crystal & space group & case & observed & method & remark & result \\
\hline
InGa2AlSb4 & I-4 & - & - & PET-OMat-S (machine-learned potential) & without LO-TO splitting & highest optical phonon frequency at Γ 287 cm-1 \\
BaF$_{6}$SrZn & Imm2 & - & - & DFT-r2SCAN & - & calculated minimum direct energy gap 5.714 eV \\
AgAlInZr & Pmmm & on the lattice of ZrZnInAl & - & DFT (LDA) & - & density of electronic states g(E) within roughly 0.2 eV on either side of the Fermi level 0.363 states/eV per atom; average v$_{F}$ 5.953 10⁵ m/s \\
GeHg$_{2}$Te$_{4}$ & I$\bar{4}$2m & - & - & r2SCAN+D3(BJ)-ATM & - & volume per atom 34.4 Å³ per atom \\
Cu$_{3}$Pt$_{2}$ & R$\bar{3}$m & -2.4% biaxial strain in the (0001) plane & - & r2SCAN+D3(BJ) & - & volume per atom 12.7 Å³ per atom \\
As$_{2}$S$_{3}$ & C2/m & - & As2S3 (P21/c): volume = 23.38 Å³/atom (diffraction) & SevenNet-0+D3(BJ) (machine-learned potential) & - & volume per atom 21.2 Å³ per atom \\
ordered Mo$_{0.25}$W$_{0.75}$O$_{3}$ & P1 & - & - & DFT-HSE06 & - & formation energy per atom -2.06 eV per atom \\
GePdTa & P$\bar{6}$m2 & - & - & DFT-r2SCAN & - & density of electronic states g(E) within roughly 0.2 eV on either side of the Fermi level 0.667 states/eV per atom; free-carrier plasma energy averaged over all directions 4.201 eV; bare in-plane plasma frequency ω$_{p}$,ab 4.076 eV; Drude plasma frequency for light polarized along c 4.441 eV; directionally averaged resistivity–mean free path product 11.68 10⁻¹⁶ Ω m²; product of resistivity and electron mean free path in the ab plane 12.65 10⁻¹⁶ Ω m² \\
SrS3 & P-421m & - & - & evGW0@r2SCAN & - & calculated E$_{gap}$ 3.27 eV \\
Ta2MoN3 & R32 & -1% uniaxial strain along [0001] & - & DFT-PBEsol & - & volume per atom 10.3 Å³ per atom \\
AsGaInSb & P3m1 & +1.5% biaxial strain in the (11-20) plane, other dimensions held & - & DFT-r2SCAN & - & strain energy per atom 5.002 meV per atom; mean in-plane stress σ$_{∥}$ (positive = tensile) 1.825 GPa \\
CCuS$_{2}$V$_{2}$ & P3m1 & - & - & DFT-PBEsol & - & second-order elastic constant C$_{33}$ 331.1 GPa; second-order elastic constant C$_{44}$ 80.68 GPa; free-carrier plasma energy averaged over all directions 3.277 eV; bare in-plane plasma frequency ω$_{p}$,ab 3.781 eV; Drude plasma frequency for light polarized along c 1.905 eV; directionally averaged resistivity–mean free path product 15.58 10⁻¹⁶ Ω m² \\
B$_{4}$N$_{3}$P & Cm & -1% biaxial strain in the (001) plane & - & DFT-PBEsol & - & strain energy per atom 3.299 meV per atom; mean in-plane stress σ$_{∥}$ (positive = tensile) -7.261 GPa \\
P$_{3}$SbSi$_{2}$Zn$_{2}$ & C2 & - & - & r2SCAN0 & - & calculated minimum direct energy gap 2.356 eV \\
VFeCoGa & F-43m & - & - & SevenNet-0 (machine-learned potential) & - & softest optical mode frequency at q = 0 (negative if unstable) 62.40 cm-1 \\
Ga$_{4}$InP$_{4}$Sb & R3m & - & - & DFT-PBEsol & - & incompressibility 71 GPa \\